DFT results

PBE+D3 run on Si2GeC in Cm, at 8 GPa finished: density of states within about 0.2 eV of the Fermi level = 0.147 states/eV per atom
LDA run on PtNi₃GeSi₃ in Pm, uniaxially strained by +3% along [001] finished: density of states within about 0.2 eV of the Fermi level = 0.365 states/eV per atom
LDA run on TiCoGe in P6̄2m finished: density of states within about 0.2 eV of the Fermi level = 0.850 states/eV per atom, largest spin moment on one atom = 0.000 μB
LDA run on ZrAl3-type Pd3In in I4/mmm, started as I4/mmm (form 1) (remark: doubtful) finished: density of states within about 0.2 eV of the Fermi level = 0.367 states/eV per atom
PBEsol run on ScSb in Fm-3m, on the lattice of ScSe finished: density of states within about 0.2 eV of the Fermi level = 0.180 states/eV per atom, mean Fermi velocity = 7.981 10⁵ m/s
PBE run on TaGe in P63/mmc finished: density of states within about 0.2 eV of the Fermi level = 0.899 states/eV per atom, mean Fermi velocity = 3.767 10⁵ m/s
PW91 run on MnP in Pnma finished: density of states within about 0.2 eV of the Fermi level = 1.054 states/eV per atom
PBE run on Ru₂FeSn in Fm3̄m finished: density of states within about 0.2 eV of the Fermi level = 0.556 states/eV per atom, mean Fermi velocity = 3.685 10⁵ m/s, spin polarisation near the Fermi level = 58.09 %, largest spin moment on one atom = 3.106 μB; vs measured: ordered moment = 3.16 μB (for Fe, at 15 K, by neutron diffraction, on a powder)
r²SCAN run on TaNbN₂ in Pmm2 finished: density of states within about 0.2 eV of the Fermi level = 0.041 states/eV per atom
PBEsol run on AuBi3 in P4/mmm, at 4 GPa finished: density of states within about 0.2 eV of the Fermi level = 0.448 states/eV per atom, mean Fermi velocity = 11.21 10⁵ m/s
revPBE run on CoNiSi₄ in R3̄m, (101̄0)-plane biaxial strain: -0.5% finished: density of states within about 0.2 eV of the Fermi level = 0.178 states/eV per atom
PBEsol run on TaNbN in P4/nmm finished: density of states within about 0.2 eV of the Fermi level = 0.541 states/eV per atom
vdW-DF-cx run on TaWSSe₃ in P3m1, uniaxially strained by -1% along [112̄0] finished: density of states within about 0.2 eV of the Fermi level = 0.436 states/eV per atom
PBE run on WVO₄ in Cmmm finished: density of states within about 0.2 eV of the Fermi level = 0.425 states/eV per atom, spin polarisation near the Fermi level = 64.79 %, largest spin moment on one atom = 1.666 μB
SCAN run on Fe₂BiAsO₆ in R3, moments aligned ferromagnetically finished: density of states within about 0.2 eV of the Fermi level = 0.347 states/eV per atom, spin polarisation near the Fermi level = -100 %, largest spin moment on one atom = 3.918 μB
LAK run on HfTaNb₂N₄ in P3m1, fixed TiTaNb₂N₄ cell finished: density of states within about 0.2 eV of the Fermi level = 0.218 states/eV per atom